* intermetallic YScPt (P-62m): r²SCAN V/N 23 Å3/atom
* Ga4PAsSb2 (Amm2), neutral Ga vacancy (next to 1 As, 1 P and 2 Sb), 32-atom cell, from the pure elements: SevenNet-0 (machine-learned potential) formation energy E_f 1.4 eV
* Ge13Si (R3), Al substituting for Ge (site 5 of 5), 1 in 52: HSE06 calculated largest eigenvalue gap in the neighborhood of the Fermi level 0.742 eV, calculated HOMO-LUMO gap 0.000 eV
* MoZn3 (P63/mmc): r2SCAN+D3(BJ)-ATM V/N 14 Å3/atom
* rubidium silver niobium selenide (Rb2AgNbSe4) (Fddd), (100) facet, 4.5 Å thick film: PET-OMat-S (machine-learned potential) surface energy γ 0.7 J/m^2
* intermetallic Y3Co2Ni(110) (P4/mmm), 4.7 Å thick film: r²SCAN calculated bandgap energy 0.0 eV
* MnSe2O5 (C2/c), neutral Se interstitial, 32-atom cell: r2SCAN+rVV10 total spin moment per cell 20 μB, maximum local spin moment 4.358 μB
* Mg2CdTe3 (Cc), Bi substituting for Te (site 1 of 3), 1 in 18: r2SCAN+D3(BJ) (remark: doubtful: it includes the strain energy of another functional's geometry) substitution energy 2.6 eV
* In2TeMoO8 (Cmmm), (100) surface, 10.1 Å film: r2SCAN+SOC surface energy γ 1.5 J/m^2
* Y6C2N (C2/m): PBEsol (remark: without LO-TO splitting) maximum zone-center phonon frequency (no LO-TO splitting) 474 cm⁻¹
* intermetallic AgZn4(001) (C2/m), 11.0 Å thick film: PBEsol workfunction 4.3 eV
* SiGe7N16 (R-3): PBEsol E_f 0.0 eV/atom
* hafnium niobium molybdenum carbide (Hf4NbMoC6) (Amm2): mBEEF DOS within ~0.4 eV of E_F 0.414 states/eV per atom
* HMnCl3 (P-1): LDA (remark: not the ground state) maximum local spin moment 4.578 μB
* intermetallic NbIrPb (F-43m): PBEsol bulk elastic modulus 175 GPa
* fergusonite NbYO4 (C2/c), Si_Nb, on 1 of 4 sublattice sites: HSE06 calculated largest eigenvalue gap in the neighborhood of the Fermi level 4.641 eV, calculated HOMO-LUMO gap 0.000 eV, total spin moment per cell 1 μB, maximum local spin moment 0.227 μB [experiment: undoped NbYO4 (C2/c): band gap 4.1 eV (powder, absorption edge and luminescence excitation)]